Calculated properties

formula, space group, system, functional, remark, result, lab value
C5H3ClCuN2O2, Pc, -, HSE06, -, computed energy band gap of an isolated layer 3.40 eV, -
rhombohedral BaTiO₃, -, point defect Ni_Ba, HSE06, -, (2+/+) thermodynamic transition level above the valence band edge 0.24 eV; (2+/+) thermodynamic transition level below the conduction band edge 3.97 eV; (+/0) thermodynamic transition level above the valence band edge 1.50 eV; (+/0) thermodynamic transition level below the conduction band edge 2.70 eV; (0/-) thermodynamic transition level above the valence band edge 3.23 eV; (0/-) thermodynamic transition level below the conduction band edge 0.97 eV, -
WSb₂O₆, P1̄, "point defect V_O, 2i site at (0.31, 0.12, 0.44)", r2SCAN with HSE06 band edges, further charges may be stable, zero-phonon line energy E_ZPL for capture of a hole by the defect with charge 0 1.88 eV; lattice relaxation energy for hole capture by the 0 charge state 1.06 eV; average phonon energy ⟨ħω⟩ for hole trapping at a defect of charge 0 37 meV; classical energy barrier for hole capture by multiphonon emission at charge 0 0.16 eV; luminescence peak if a centre of charge 0 captures a hole radiatively 0.82 eV; emission linewidth at 300 K for hole capture by the 0 charge state 0.59 eV, -
Ir₂CuAl₄, R3̄m, -, r2SCAN, -, formation energy from the elements -0.8 eV/atom, -
Ba₂B₁₀O₁₇, P1̄, "neutral point defect V_O, 2i site at (0.35, 0.4, 0.47), O-rich conditions", r2SCAN, -, defect formation energy 5.5 eV, -
YCr₀.₅Mn₀.₅O₃, Pnma, substitutionally disordered alloy, r2SCAN+U, -, mean absolute spin magnetic moment within Cr atomic spheres 2.41 Bohr magnetons; mean absolute spin magnetic moment within Mn atomic spheres 3.35 Bohr magnetons, -
Mg₈Pd(110) surface, I4/mmm, 2 Mg termination above Mg, r2SCAN, -, direction-averaged surface stress (tensile positive) 1.3 N/m, -
CdSnP₂ chalcopyrite, -, "point defect Cd_Sn, growth conditions most conducive to defect formation", r2SCAN+rVV10 with HSE06 band edges, -, formation energy E_f of the defect with charge +2 for a Fermi level at the top of the valence band 2.74 eV; formation energy E_f of the defect with charge +1 for a Fermi level at the top of the valence band 2.27 eV; formation energy E_f of the defect with charge 0 for a Fermi level at the top of the valence band 2.05 eV; formation energy E_f of the defect with charge -1 for a Fermi level at the top of the valence band 2.12 eV; formation energy E_f of the defect with charge -2 for a Fermi level at the top of the valence band 2.51 eV, -
YIrAl(100) surface, Pnma, Y termination above Al, r2SCAN, -, "shift of the outer Y atoms toward the vacuum, relative to the slab midplane -0.16 Å", -
KNaTeO₃·3H₂O(101̄0) surface, P31c, "2 O termination above H, from the bulk band edges", r2SCAN, -, conduction band minimum below the vacuum level 0.7 eV, -
stannite CuZn₂GaSe₄, -, "point defect Ga_Zn, growth conditions most conducive to defect formation", r2SCAN with HSE06 band edges, -, formation energy E_f of the defect with charge +1 for a Fermi level at the top of the valence band -0.67 eV; formation energy E_f of the defect with charge 0 for a Fermi level at the top of the valence band 1.11 eV; formation energy E_f of the defect with charge -1 for a Fermi level at the top of the valence band 3.26 eV, -
2H-WS2, P63/mmc, -, r2SCAN+rVV10, -, volume per atom 18 Å³ per atom, volume = 17.68 Å³/atom (diffraction)
zircon-type HfSiO₄, -, "Hᵢ migration, +1 charge state", r2SCAN, -, migration energy barrier along the [0 0 1] direction 0.38 eV; upper limit of the migration energy for three-dimensional diffusion 0.80 eV, -
CuGa₀.₆₂₅B₀.₃₇₅Se₂, I4̄2d, substitutionally disordered alloy, r2SCAN, -, mean separation between nearest-neighbor gallium and selenium atoms 2.42 Å; mean separation between nearest-neighbor boron and selenium atoms 2.12 Å, -
ScTaO₄, Pnc2, point defect Sc_Ta, r2SCAN with HSE06 band edges, -, number of unpaired spins in charge state +2 2; number of unpaired spins in charge state +1 1; number of unpaired spins in charge state 0 0.00; number of unpaired spins in charge state -1 1; number of unpaired spins in charge state -2 0.00, -
Al₂O₃, Pna2₁, "point defect Si_Al, 4a site at x = 0.18, y = 0.35, z = 0.2, growth conditions giving the lowest defect formation energy", r2SCAN with HSE06 band edges, -, formation energy (EF = Eg/2) 0.20 eV, -
NaCdAs, Pnma, point defect In_Cd, r2SCAN with HSE06 band edges, -, (+/0) thermodynamic transition level above the valence band edge 0.23 eV; (+/0) thermodynamic transition level below the conduction band edge 0.00 eV, -
β-Ca₂SiO₄, P2₁/c, "point defect Nd_Ca, atomic position 4e: 0.02, 0.0, 0.3", HSE06, 4f levels left out, (+/0) thermodynamic transition level above the valence band edge 5.82 eV; (+/0) thermodynamic transition level below the conduction band edge 0.83 eV; (0/-) thermodynamic transition level above the valence band edge 6.23 eV; (0/-) thermodynamic transition level below the conduction band edge 0.41 eV, -
hexagonal antiperovskite Ba₃SbN, -, point defect La_Ba, HSE06, -, (+/0) thermodynamic transition level above the valence band edge 1.43 eV; (+/0) thermodynamic transition level below the conduction band edge 0.00 eV, -
HfAu₄Zn(100) surface, C2/m, Au termination above Au and HfZn, r2SCAN, -, direction-averaged surface stress (tensile positive) 2.3 N/m, -
Y₈Si₁₁(013) surface, Imm2, "half a plane of Si termination above Y and, on the other side, half a plane of Si termination above Y and Si", r2SCAN, -, mean surface energy γ 1.26 J/m2; mean direction-averaged surface stress (tensile positive) 0.9 N/m, -
cubic diamond (C), -, Sn_C-P_C pair, r2SCAN, -, "pairing energy ((P_C-Sn_C)⁺ from P_C⁺ + Sn_C⁰, positive = bound) -2.62 eV", -
YB₃O₆, Ibam, point defect V_Y, HSE06, further charges may be stable, (+/2-) thermodynamic transition level above the valence band edge 1.86 eV; (+/2-) thermodynamic transition level below the conduction band edge 5.07 eV; (2-/3-) thermodynamic transition level above the valence band edge 2.06 eV; (2-/3-) thermodynamic transition level below the conduction band edge 4.87 eV, -
β-NaCaAlF₆, -, -, r2SCAN, -, computed Eg (direct) 8.20 eV, -
tetragonal BaO2, I4/mmm, "interstitial H, in equilibrium with the phases into which the crystal would decompose", r2SCAN with HSE06 band edges, -, formation energy (EF = Eg/2) 0.78 eV, -
FePS, P21/c, Cl on S's site, r2SCAN with HSE06 band edges, -, emission linewidth at 300 K for hole capture by the 0 charge state 0.24 eV, -
Sr₂FeCrAsO₃, P4/nmm, "neutral point defect V_Fe, Fe-rich", r2SCAN, -, unrelaxed defect formation energy 0.70 eV, -
Ca₂BN₂F(001) surface, Pnma, "Ca termination above N, from the bulk band edges", HSE06, -, conduction band minimum below the vacuum level 1.5 eV, -
InGaZnO₄, P2/m, "Hᵢ-V_Zn pair, long-range-ordered alloy", HSE06, the host may rearrange around v_Zn–H_i(+1), metastable (+/0) thermodynamic transition level above the valence band edge 0.96 eV; metastable (+/0) thermodynamic transition level below the conduction band edge 2.03 eV, -
SmCo₂In, Pmma, "neutral point defect V_In, In-rich", r2SCAN, -, defect formation energy 1.6 eV, -
Ga4As3P, P-43m, V on Ga's site, r2SCAN with HSE06 band edges, -, emission linewidth at 300 K for hole capture by the -1 charge state 0.22 eV, -
Sc6Al2O, Fm-3m, "(100) surface, ending in Sc4O over Sc2Al2", r2SCAN, -, vacuum work function 3.5 eV, -